DFT results

SevenNet-l3i5 (machine-learned potential) gives BaIr2PdGa4 (R-3m) an energy of formation of -0.5 eV/atom.
As measured, Mg2Y (P63/mmc) has a formation enthalpy of -42.61 kJ/mol (calorimetry). mBEEF gives Mg2Y (I41/amd) (remark: doubtful: it includes the strain energy of another functional's geometry) an energy of formation of -0.1 eV/atom.
HSE gives Mg5Y (P4/mmm) (remark: doubtful: it includes the strain energy of another functional's geometry) an energy of formation of -0.1 eV/atom.
SevenNet-0 (machine-learned potential) predicts that CaMgSn2O6 (R3) has an energy of formation of -2.2 eV/atom.
r²SCAN predicts that HgZn5Se2Te4 (P3) has an energy of formation of -0.6 eV/atom.
SevenNet-0+D3(BJ) (machine-learned potential) gives a sheet of ZrS2Br2 (C2/m) (1 layer) an energy of formation of -1.3 eV/atom.
AM05 predicts that Mg3In (P63/mmc) has an energy of formation of -0.1 eV/atom.
OFR2 gives Cd3Hg2Se2Te3 (Cm) (remark: doubtful: it includes the strain energy of another functional's geometry) an energy of formation of -0.4 eV/atom.
GGA-PBEsol gives LaPd3In2 (P63/mmc) an energy of formation of -0.7 eV/atom.
r2SCAN+D3(BJ) predicts that ordered Hf0.5Ti0.5TaSe4 (Cm) has an energy of formation of -1.2 eV/atom.
Measurements on RbMnCl3 (hexagonal, hexagonal BaTiO3 type, P63/mmc) find a formation enthalpy of -224.7 kcal/mol (298 K, solution calorimetry). r²SCAN gives RbMnCl3 (P4/mbm) (remark: not the ground state) an energy of formation of -1.9 eV/atom.
MACE-MPA-0 (machine-learned potential) predicts that Nb2VCr21 (C2/m) has an energy of formation of 0.1 eV/atom.
PET-OMat-S (machine-learned potential) predicts that ordered In0.25Ga0.75As0.25P0.25Sb0.5 (I212121) has an energy of formation of -0.2 eV/atom.
MACE-MPA-0 (machine-learned potential) predicts that Ti4Cu9Ag3 (Pm-3m) has an energy of formation of 0.0 eV/atom.
rVV10 predicts that ordered NbTe0.75Se0.25S (Pm) has an energy of formation of -0.8 eV/atom.
r²SCAN predicts that Ru2IrRhCo3 (Pm) (remark: doubtful: it includes the strain energy of another functional's geometry) has an energy of formation of 0.1 eV/atom.
WC predicts that Hf4ZrSnN8 (Amm2) (remark: doubtful: it includes the strain energy of another functional's geometry) has an energy of formation of -1.4 eV/atom.
HSE predicts that Sc2ZrNiCu2Al2Ga (Amm2) has an energy of formation of -0.6 eV/atom.
r²SCAN gives MgAg2I4 (I-42m) an energy of formation of -0.8 eV/atom.
HSE predicts that Pd8CuIn2 (C2/m) (remark: doubtful: it includes the strain energy of another functional's geometry) has an energy of formation of -0.5 eV/atom.
rVV10 predicts that MnCoNiSe3 (P21/m) (remark: doubtful) has an energy of formation of -0.3 eV/atom.
SevenNet-0 (machine-learned potential) predicts that ordered ScTa0.5Nb0.5Pd6 (I4/mmm) has an energy of formation of -0.7 eV/atom.
r²SCAN predicts that La2Ni4AsPN2 (Amm2) has an energy of formation of -0.9 eV/atom.
HSE predicts that Pt6Ir4AlCo (Amm2) (remark: not the ground state; doubtful) has an energy of formation of -0.2 eV/atom.
PET-OMat-S (machine-learned potential) gives Co2PtNi8 (C2/m) an energy of formation of 0.0 eV/atom.
HSE predicts that W4Ir5Zn (P4/mmm) (remark: doubtful: it includes the strain energy of another functional's geometry) has an energy of formation of -0.3 eV/atom.
PET-OMat-S (machine-learned potential) gives Ca2NiCuSn4 (Amm2) an energy of formation of -0.4 eV/atom.
BEEF-vdW gives SrAgIn2Sn (I4mm) (remark: doubtful: it includes the strain energy of another functional's geometry) an energy of formation of -0.3 eV/atom.
r²SCAN predicts that SrAuBiSe3 (P21/m) has an energy of formation of -0.9 eV/atom.
In experiments on Ge3N4 (phase not stated), the formation enthalpy is -65.3 kJ/mol, or -0.0967 eV/atom (298 K). HSE gives α-Ge3N4 an energy of formation of -0.1 eV/atom.
GGA-PBEsol predicts that TiNi5 (Cmmm) has an energy of formation of -0.3 eV/atom.
r²SCAN gives CoPt2Ni (Pmm2) an energy of formation of -0.1 eV/atom.